First-principles data

Within GGA-PBE, LaZn3Si2 (P6/mmm) is found to have a DOS near E_F (about ±0.2 eV) of 0.455 states/eV per atom, a G_H of 37.07 GPa, an E_Hill of 95.67 GPa, an elastic constant C11 of 120.8 GPa, an elastic constant C12 of 43.06 GPa and an elastic constant C13 of 52.93 GPa.
Within PBE+D3(BJ), ZrReS₄ (P-6m2, no. 187) is found to have a DOS near E_F (about ±0.2 eV) of 0.587 states/eV per atom, a largest atomic spin magnetic moment of 0.000 μB and a spin polarisation near the Fermi level of 24.64 %.
Within optB88-vdW, ordered Mg₀.₅Zn₀.₅Se (P4/mmm, no. 123) (remark: doubtful) is found to have a DOS near E_F (about ±0.2 eV) of 0.150 states/eV per atom.
BaPt5 (P6/mmm) (-1.5% biaxial strain in the (0001) plane) was studied in SCAN, where its DOS near E_F (about ±0.2 eV) equals 0.519 states/eV per atom.
α-LaC₂ (+0.8% uniaxial strain parallel to [001]) was studied in GGA-PBEsol, where its DOS near E_F (about ±0.2 eV) equals 0.337 states/eV per atom, its average Fermi velocity equals 7.389 10⁵ m/s, its energy difference ΔE with respect to the unstrained lattice equals 1.031 meV atom⁻¹ and its uniaxial stress (tension positive) equals 2.807 GPa.
TaNbWC₃ (P3m1, no. 156) was studied in rSCAN (remark: doubtful: the k-mesh, or the interpolation on it, may be too coarse), where its DOS near E_F (about ±0.2 eV) equals 0.393 states/eV per atom.
L12 LuAl₃ (+2% (001) biaxial strain) was studied in GGA-PBE, where its DOS near E_F (about ±0.2 eV) equals 0.372 states/eV per atom, its energy difference ΔE with respect to the unstrained lattice equals 7.017 meV atom⁻¹ and its average in-plane stress (tensile positive) equals 3.243 GPa.
Within rSCAN, L12 TiPd₃ (remark: doubtful) is found to have a DOS near E_F (about ±0.2 eV) of 0.334 states/eV per atom.
TaMoS₄ (P-6m2, no. 187) (in the TaMoSe₄ lattice) was studied in LDA, where its DOS near E_F (about ±0.2 eV) equals 0.420 states/eV per atom.
A freestanding sheet of HfSeTe (in the VSeTe lattice) was studied in PW91, where its DOS near E_F (about ±0.2 eV) equals 0.848 states/eV per atom.
TaVN₂ (P-6m2, no. 187) was studied in LDA (remark: doubtful), where its DOS near E_F (about ±0.2 eV) equals 0.099 states/eV per atom.
CrB-type SrSi was studied in LDA (VWN), where its DOS near E_F (about ±0.2 eV) equals 0.393 states/eV per atom.
B2 RhZr (in the CuZr lattice) was studied in GGA-PBE, where its DOS near E_F (about ±0.2 eV) equals 0.945 states/eV per atom and its average Fermi velocity equals 5.516 10⁵ m/s.
Measurements on Ir (Fm-3m) find a shear modulus of 210 GPa (fcc), a Young's modulus of 520 GPa (291 K), a C11 of 580 GPa (fcc, 298 K), a C12 of 242 GPa (single crystal, 300 K) and a C44 of 270 GPa (0 K). face-centered cubic Ir was studied in GGA-PBE, where its DOS near E_F (about ±0.2 eV) equals 0.975 states/eV per atom, its G_H equals 221.6 GPa, its E_Hill equals 548.7 GPa, its elastic constant C11 equals 587.1 GPa, its elastic constant C12 equals 230.3 GPa and its elastic constant C44 equals 256.2 GPa.
Sc₆InB₂Sb (P4/mmm, no. 123) was studied in r²SCAN, where its DOS near E_F (about ±0.2 eV) equals 0.230 states/eV per atom.
Zr₂InC MAX phase was studied in vdW-DF-cx, where its DOS near E_F (about ±0.2 eV) equals 0.290 states/eV per atom.
LaAgPbSb (P4/nmm, no. 129) (+1.5% (110) biaxial strain) was studied in LDA, where its DOS near E_F (about ±0.2 eV) equals 0.512 states/eV per atom, its energy difference ΔE with respect to the unstrained lattice equals 4.015 meV atom⁻¹ and its average in-plane stress (tensile positive) equals 1.636 GPa.
Within r²SCAN, PdNiGe2 (Pmn21) (+3.6% biaxial strain in the (001) plane, other dimensions held) is found to have a DOS near E_F (about ±0.2 eV) of 0.305 states/eV per atom.
Within GGA-PBE, Ga₂AlInAsBi₃ (Cm, no. 8) (+1% uniaxial strain parallel to [010]) (remark: doubtful) is found to have a DOS near E_F (about ±0.2 eV) of 0.068 states/eV per atom.
Within GGA-PBE, Cd₄SnS₃Te₂ (I4mm, no. 107) (under 1.5 GPa pressure) is found to have a DOS near E_F (about ±0.2 eV) of 0.167 states/eV per atom.
beta-Sn (I41/amd) was studied in r²SCAN, where its DOS near E_F (about ±0.2 eV) equals 0.448 states/eV per atom, its average Fermi velocity equals 13.26 10⁵ m/s and its relative energy E_rel (reference: P63/mmc structure) equals 107.9 meV atom⁻¹.
Within LAK, ordered InP₀.₅Sb₀.₅ (R-3m, no. 166) is found to have a DOS near E_F (about ±0.2 eV) of 0.396 states/eV per atom and an average Fermi velocity of 8.459 10⁵ m/s.
Within GGA-PBE, Pb2ZrNbO6 (P4/mmm) (+3% uniaxial strain along [001], other dimensions held) is found to have a DOS near E_F (about ±0.2 eV) of 0.365 states/eV per atom, an energy difference ΔE with respect to the unstrained lattice of 10.24 meV atom⁻¹ and a uniaxial stress (tension positive) of 7.602 GPa.
RuNi₃GeSi₃ (R3, no. 146) was studied in LDA, where its DOS near E_F (about ±0.2 eV) equals 0.346 states/eV per atom.